DFT results

| Crystal | Symmetry | System | Theory | Remark | Result | observed |
|---|---|---|---|---|---|---|
| smithsonite (ZnCO3) | R-3c | - | PBE+D3(BJ) | - | calculated E_gap 3.63 eV | - |
| orthorhombic Ge1 Pt2 Si1 (010) | Pmc21 | thickness t = 18.3 Å | PET-OMat-S (machine-learned potential) | - | E_surf 1.50 J m⁻² | - |
| CuFe5Se6 | P-3m1 | - | DFT-PBEsol | - | a-axis lattice constant 3.661 Å; c-axis lattice parameter 15.08 Å | - |
| diamond (C) | - | (110) surface plane, H-capped slab of thickness 3.8 Å | HSE06@PBE | - | calculated minimum vertical band gap 3.590 eV | bulk C (diamond, Fd-3m): smallest direct gap = 7.3 eV |
| CoAl | C2/m | - | DFT-PBEsol | - | a-axis lattice constant 8.809 Å; b lattice parameter 2.724 Å; c-axis lattice parameter 4.098 Å; density ρ 6.130 g cm⁻³; mean nearest-neighbour (NN) spacing 2.449 Å; interaxial angle β in the conventional cell 108.8 deg | CoAl (Pm-3m): density = 6.07 g/cm³ (pycnometric) |
| orthorhombic Ge5 Si1 (010) | Imm2 | H-capped slab of thickness 18.0 Å | GLLB-SC | - | calculated E_gap 1.00 eV | - |
| hexagonal Mo1 S4 W1 | P-6m2 | Nb on the W site, 1 out of 4 | GFN1-xTB (tight binding) | - | calculated largest energy gap near the Fermi level 0.763 eV; calculated gap between the highest occupied and lowest unoccupied levels 0.000 eV | undoped Mo1 S4 W1 (alloy, P63/mmc): band gap = 1.4 eV (photoluminescence at ambient conditions) |
| trigonal N2 Si1 Zn1 (11-20) | P3m1 | thickness t = 4.6 Å | DFT (LDA) | - | calculated E_gap 1.16 eV | - |
| orthorhombic N2 Ta1 W1 (100) | Pmn21 | thickness t = 9.2 Å | DFT-PBE | - | calculated E_gap 0.00 eV | - |
| monoclinic Ge1 N8 Pb2 Si3 | Pm | - | HSE06@PBE | - | calculated E_gap 1.69 eV | - |
| monoclinic Hf3 O8 V1 | Cm | - | DFT-PBE | doubtful | average electron effective mass 4.28 mₑ | - |
| Si2CGe | P3m1 | - | DFT (r2SCAN) | - | volume 15.3 Å³ per atom | - |
| orthorhombic Ag1 Ga1 Mg2 S2 Se2 | Pmn21 | - | PET-MAD-S 1.6 (machine-learned potential) | - | bulk modulus B 54 GPa | - |
| monoclinic Fe1 Ge2 Mn1 (001) | P21 | thickness t = 4.7 Å | DFT-PBE | - | calculated E_gap 0.00 eV | - |
| hexagonal Se1 Te1 W1 | P63mc | ultrathin sheet, 2-layer slab | rVV10 | doubtful | ionization potential (IP) 5.42 eV | - |
| hexagonal Mo1 N2 Zr1 (11-20) | P-6m2 | thickness t = 7.5 Å | DFT-PBE | - | work function Φ 3.70 eV | - |